First-principles data

crystal  space group  case  theory  remark  result  measured
RbCaCl3  I4/mcm  -  r2SCAN  -  lattice constant a 7.440 Å; lattice constant c 10.90 Å; density 2.552 g/cm³; mean distance to the nearest neighbour 2.845 Å; shortest distance between two atoms 2.709 Å  -
wurtz-stannite Cu2MnSiS4  -  -  r2SCAN  -  lattice constant a 7.491 Å; lattice constant b 6.380 Å; lattice constant c 6.160 Å  a = 7.526, b = 6.424, c = 6.182 Å (2 K, neutron powder diffraction, on the paper's own axes)
Zr3AlC2 MAX phase  P6_3/mmc  substitutional Y on the Zr site (Y(Zr)) (6-fold site), sublattice concentration 1/18  r2SCAN  -  lattice constant a 3.348 Å; lattice constant c 20.03 Å; mean distance from the doped site to its 6 nearest neighbours 2.473 Å; change in volume per atom 1.248 %  -
cubic zinc sulphide  -  substitutional Co on the Zn site (Co(Zn)), x_Co = 6.25%  HSE06  -  lattice constant a 5.422 Å; mean distance from the doped site to its 4 nearest neighbours 2.332 Å; change in volume per atom -0.156 %  -
CaAuSb  P63mc  -  r2SCAN  -  lattice constant a 4.649 Å; lattice constant c 8.101 Å; density 7.860 g/cm³; mean distance to the nearest neighbour 2.878 Å; shortest distance between two atoms 2.716 Å  -
LiCaCl3  R3c  -  r2SCAN  -  lattice constant a 6.670 Å; lattice constant c 18.20 Å  -
IrGe4  P3_121  substitutional Sn on the Ge site (Sn(Ge)) (site 2 of 3), sublattice concentration 1/24  r2SCAN  -  lattice constant a 6.260 Å; lattice constant c 7.839 Å; mean distance from the doped site to its 4 nearest neighbours 2.688 Å; change in volume per atom 1.473 %  -
Hf2ZrSeTe5  P3m1  substitutional Nb on the Hf site (Nb(Hf)) (next to 6 Te), sublattice concentration 1/8  r2SCAN+D3(BJ)  -  lattice constant a 3.908 Å; lattice constant c 20.05 Å; mean distance from the doped site to its 6 nearest neighbours 2.835 Å; change in volume per atom -1.350 %  -
Hf3Zr3TiN7  I4mm  -  r2SCAN  -  lattice constant a 3.196 Å; lattice constant c 31.65 Å  -
Na3Cu2SbO6  C2/m  substitutional Ag on the Cu site (Ag(Cu)), sublattice concentration 1/6  r2SCAN  not the ground state  lattice constant a 5.799 Å; lattice constant b 8.929 Å; lattice constant c 5.856 Å; mean distance from the doped site to its 4 nearest neighbours 2.163 Å; change in volume per atom 2.182 %  -
ordered In0.75Ga0.25Se0.5S0.5  Cm  substitutional I on the Se site (I(Se)) (next to 1 Ga and 2 In), sublattice concentration 1/6  r2SCAN+D3(BJ)  -  lattice constant a 11.65 Å; lattice constant b 3.975 Å; lattice constant c 9.099 Å; mean distance from the doped site to its 3 nearest neighbours 2.990 Å; change in volume per atom -0.150 %  -
TlSbO3  R-3  -  r2SCAN  -  lattice constant a 5.331 Å; lattice constant c 22.29 Å  a = 5.315, c = 21.514 Å (powder, X-ray diffraction)
MgY2HfO6  R3  substitutional P on the O site (P(O)) (site 1 of 2), sublattice concentration 1/24  HSE06  -  lattice constant a 5.587 Å; lattice constant c 14.62 Å; change in volume per atom 3.883 %  -
HfVS2Se2  -  atomically thin sheet  PBEsol  -  lattice constant a 3.450 Å; lattice constant b 5.998 Å; height between the outermost atoms 3.091 Å  -
La2Pd2Pb  P4/mbm  -  r2SCAN  -  lattice constant a 8.038 Å; lattice constant c 3.918 Å  a = 7.951, c = 3.934 Å (diffraction)
PdGa5  I4/mcm  -  r2SCAN  -  lattice constant a 6.433 Å; lattice constant c 9.929 Å  a = 6.448, c = 10.003 Å (Ga5Pd type)
Fe3Co5  P4mm  -  r2SCAN  -  lattice constant a 2.818 Å; lattice constant c 11.36 Å  -
Rh2Pd  I4/mmm  -  r2SCAN  -  lattice constant a 2.712 Å; lattice constant c 11.53 Å; density 12.23 g/cm³; mean distance to the nearest neighbour 2.661 Å; shortest distance between two atoms 2.636 Å  -
YPdSn  P31m  -  r2SCAN  -  lattice constant a 7.513 Å; lattice constant c 3.999 Å  -
Ti4Co5Ag  P4/mmm  -  r2SCAN  -  lattice constant a 2.993 Å; lattice constant c 14.50 Å; density 7.594 g/cm³; mean distance to the nearest neighbour 2.500 Å; shortest distance between two atoms 2.405 Å  -
InSiTe3  P-31m  substitutional Mg on the In site (Mg(In)), x_Mg = 16.7%  r2SCAN+D3(BJ)  -  lattice constant a 7.044 Å; lattice constant c 7.198 Å; mean distance from the doped site to its 6 nearest neighbours 2.985 Å; change in volume per atom -1.115 %  -
Ca2AuCu4As3  P-4m2  -  r2SCAN  -  lattice constant a 4.105 Å; lattice constant c 10.48 Å; density 7.113 g/cm³; mean distance to the nearest neighbour 2.559 Å; mean distance from Au to its 4 nearest neighbours 2.548 Å  -
alpha-mercuric sulfide  -  substitutional Ir on the Hg site (Ir(Hg)), sublattice concentration 1/12  r2SCAN+rVV10  -  lattice constant a 4.104 Å; lattice constant c 9.516 Å; mean distance from the doped site to its 2 nearest neighbours 2.298 Å; change in volume per atom -2.870 %  -
AgSn4Sb5  I4/mmm  -  r2SCAN  -  lattice constant a 4.295 Å; lattice constant c 30.19 Å; density 7.105 g/cm³; mean distance to the nearest neighbour 2.982 Å; shortest distance between two atoms 2.874 Å  -
HfNb2Ge  -  slab cut parallel to the (001) plane, film thickness ~8 Å, plane indexed on the ordered lattice  PBEsol  -  lattice constant a 3.575 Å; lattice constant b 19.62 Å; mean distance to the nearest neighbour 2.696 Å; height between the outermost atoms 6.249 Å  -
Lu2TlF7  Cmmm  -  HSE06  -  lattice constant a 6.922 Å; lattice constant b 11.28 Å; lattice constant c 4.297 Å; density 6.801 g/cm³; mean distance to the nearest neighbour 2.263 Å; shortest distance between two atoms 2.151 Å  -
tetradymite-type Sb2SeTe2  -  substitutional Mn on the Sb site (Mn(Sb)), sublattice concentration 1/14  rVV10  -  lattice constant a 4.271 Å; lattice constant c 30.08 Å; mean distance from the doped site to its 6 nearest neighbours 2.781 Å; change in volume per atom -1.551 %  -
La4AgGa  P4/mcc  substitutional Ba on the La site (Ba(La)), sublattice concentration 1/16  r2SCAN  -  lattice constant a 7.923 Å; lattice constant c 5.888 Å; mean distance from the doped site to its 11 nearest neighbours 3.697 Å; change in volume per atom 2.854 %  -
Ca2PtAu  Fm-3m  -  r2SCAN  -  lattice constant a 7.067 Å  -
chalcopyrite zinc tin phosphide  I-42d  substitutional Pd on the Zn site (Pd(Zn)), sublattice concentration 1/8  r2SCAN  -  lattice constant a 5.640 Å; lattice constant c 11.33 Å; mean distance from the doped site to its 4 nearest neighbours 2.337 Å; change in volume per atom -0.155 %  -
In5AlSb6  P-4m2  -  HSE06  -  lattice constant a 4.609 Å; lattice constant c 19.25 Å  -
ZrSn2SSe5  Cm  -  r2SCAN+D3(BJ)  -  lattice constant a 13.97 Å; lattice constant b 3.793 Å; lattice constant c 9.122 Å; β of the conventional cell 105.7 °  -